First-principles data

Within DFT-PBEsol, Ni4VTi3 [P4/mmm] is found to have a computed electronic band gap of 0.00 eV.
Within hybrid DFT (HSE06), CaAuBi [P63/mmc] is found to have a cell volume per atom of 27.5 Å³ per atom. Experimentally, CaAuBi (F-43m) has a volume of 26.80 Å³/atom (diffraction).
Within CHGNet 0.3.0 (machine-learned potential), VIn2AsO8 [I-4] is found to have a cell volume per atom of 11.4 Å³ per atom.
Zn3BeSe4 [P-43m] was studied in MS-B86bl, where its electron band mass equals 0.15 m₀.
Within DFT-PBEsol, SnAgPd2 [P4/mmm] is found to have an enthalpy of formation of -0.36 eV/atom.
Within DFT (r2SCAN), Sn2PdIr2MnTi2 [P-4m2] is found to have a computed electronic band gap of 0.00 eV.
Within MS2, Al4CN2O [I-42m] is found to have a cell volume per atom of 10.9 Å³ per atom.
Within PET-OMat-S (machine-learned potential), PdIrZr4P2 [Pm] is found to have a B0 of 145 GPa.
Within SevenNet-l3i5 (machine-learned potential), In2NiZr6 [P-62m] is found to have a G_Hill of 23.50 GPa, an E_Hill of 65.05 GPa, a C11 of 122.4 GPa, a C12 of 83.89 GPa, a C13 of 79.38 GPa and a C33 of 115.0 GPa.
Within DFT (r2SCAN), Ba3Ge4 [Immm] is found to have an enthalpy of formation of -0.64 eV/atom.
ordered Cs0.5Rb0.5MgBi [P4mm] was studied in vdW-DF3-opt1, where its computed electronic band gap equals 0.42 eV.
Al2Pd5Np [I4/mmm] was studied in hybrid DFT (HSE06) (remark: not the ground state), where its computed electronic band gap equals 0.00 eV. As measured, Al2Pd5Np (I4/mmm) has a band gap of 0 eV (ZrNi2Al5 type, a metal, no gap).
Within DFT (r2SCAN), In3Sc2N5 [C2/m] (+1% uniaxial strain along [001]) is found to have a cell length a of 10.72 Å, a length of lattice vector b of 3.262 Å, a unit-cell parameter c of 8.059 Å, a mass density of 6.817 g/cm^3, a mean nearest-neighbor separation of 2.282 Å and a d_min(Sc–first shell) of 2.258 Å.
MnCaF6 [P312] was studied in DFT-PBEsol, where its speed of sound (shear waves, polycrystal) equals 2.446 km s⁻¹ and its Debye characteristic temperature from elastic data equals 341.8 K.
PbAlMn [P4/nmm] was studied in DFT-PBEsol, where its magnetization M equals 0.74 μ_B/atom.
Mo6CoTa2 [C2/m] was studied in DFT (r2SCAN), where its magnetization M equals 0.25 μ_B/atom.